LaBi2O4I (P4/mmm)
functional: r2SCAN
formation energy: -2.05 eV/atom

calcium indium phosphide Ca3InP3 (Pnma)
functional: r2SCAN
formation energy: -1.16 eV/atom

harmunite (CaFe2O4)
functional: r²SCAN+U
formation energy: -2.19 eV/atom
lab value: formation enthalpy -1480 kJ/mol (298 K, thermochemical tables)

Mg2Sn2AsP3 (C2)
functional: r²SCAN+rVV10
formation energy: -0.40 eV/atom

K2MnSe2 (Ibam)
functional: r²SCAN+rVV10
formation energy: -1.29 eV/atom

CuAlGeTe4 (I-4)
functional: r²SCAN+rVV10
formation energy: -0.25 eV/atom

Ba2LaCu2NbO8 (I4/mcm)
functional: r2SCAN
formation energy: -2.60 eV/atom

alpha-WP2
functional: r2SCAN
formation energy: -0.39 eV/atom